C9H6FeO8 (P-1, #2), at a pressure of 1.5 GPa | rVV10 (remark: without LO-TO splitting) | highest-frequency Γ mode without LO–TO splitting 3127 1/cm
grattarolaite (Fe3PO7) | PBEsol+DMFT (remark: not the ground state) | largest long-lived d-shell local moment in the paramagnetic state 4.712 μB | highest instantaneous on-site magnetic moment of the d electrons 4.738 μB
Hg2SiSe4 (I-42m, #121) | HSE | C33 45.51 GPa | C44 22.60 GPa | polycrystalline Poisson's ratio ν (Hill average) 0.290 | polycrystalline longitudinal sound velocity 2.844 km s⁻¹ | polycrystalline shear wave velocity 1.547 km s⁻¹ | Θ_D (elastic) 168.5 K
Ta2Sn3Se10 (P-3m1) | HSE06+D3(BJ) | theoretical bandgap 0.00 eV
W3MoO12 (I4mm), at 12 GPa | CHGNet 0.3.0 (machine-learned potential) | mean atomic volume 13.6 Å^3/atom
MgZrF6 (P4/mmm, #123), (001)-plane biaxial strain: +0.8% | SevenNet-0 (machine-learned potential) | E_strain 1.554 meV per atom | average in-plane stress (tensile positive) 1.799 GPa
NiPt3Si8 (Pm-3m, #221), (110)-plane biaxial strain: -1.2% | GGA-PBEsol (remark: doubtful: two programs disagree under PBEsol) | refractive index at 193 nm 1.927
CsFeI3 (P63/mmc, #194), moments aligned ferromagnetically | r²SCAN | highest spin moment of any atom 3.583 μB
Mo3Pt5 (Pmm2, #25) | AM05 | D(E) averaged from about 0.2 eV below to about 0.2 eV above E_F 0.894 states/eV per atom
La2YAlO6 (I4/m, #87) | GGA-PBEsol | mean atomic volume 12.8 Å^3/atom
Zn3Pb5Se4Te4 (Cm, #8) | TPSS | orientationally averaged effective hole mass (harmonic average) 0.532 m_e
CH3PbNO (Pnma, #62) | rVV10 | orientationally averaged effective hole mass (harmonic average) 2.675 m_e | G_VRH 5.78 GPa | VRH-averaged elastic modulus E 15.17 GPa | polycrystalline Poisson's ratio ν (Hill average) 0.312
LaYRe2CSi2 (Cm) | PET-OMat-S (machine-learned potential) | mean atomic volume 18.2 Å^3/atom
EuAuTeF (P4/nmm, #129) | GGA-PBEsol (remark: without LO-TO splitting) | highest-frequency Γ mode without LO–TO splitting 242 1/cm
SbGaS3 (R3m) | r²SCAN+D3(BJ) | electron effective mass m* 0.39 m_e
Np (P4/nmm), +1% biaxial strain in the (001) plane | revTPSS | D(E) averaged from about 0.2 eV below to about 0.2 eV above E_F 2.203 states/eV per atom | average v_F 2.040 10⁵ m/s
Al2Ti2O7 (C2/m, #12) | r²SCAN | orientationally averaged effective hole mass (harmonic average) 1.467 m_e
rhombohedral BiFeO3 (R3c) | CHGNet 0.3.0 (machine-learned potential) | mean atomic volume 12.8 Å^3/atom [expt.: volume = 12.40 Å³/atom (10 K, diffraction)]
TaVSi3C5 (Cm, #8) | GGA-PBEsol | magnetic moment 0.03 Bohr magnetons per atom
CdZnO2 (I41/amd) | SevenNet-l3i5 (machine-learned potential) | mean atomic volume 12.1 Å^3/atom
rhombohedral As2Te3, +2.25% biaxial (0001) strain at constant perpendicular cell length | r²SCAN+D3(BJ) | E_strain 9.971 meV per atom | average in-plane stress (tensile positive) 2.445 GPa
Lu6Zn4CdSi (Cmmm, #65), lattice parameters set to Sc6Zn4CdSi values | r²SCAN+SOC | D(E) averaged from about 0.4 eV below to about 0.4 eV above E_F 0.543 states/eV per atom
A15 Mo3Pt (Pm-3n, #223) | HSE | heat of formation -0.06 eV per atom
Si3Ge4 (C2/m, #12), at a pressure of 1 GPa | GFN1-xTB (tight binding) (remark: doubtful) | electron effective mass m* 0.33 m_e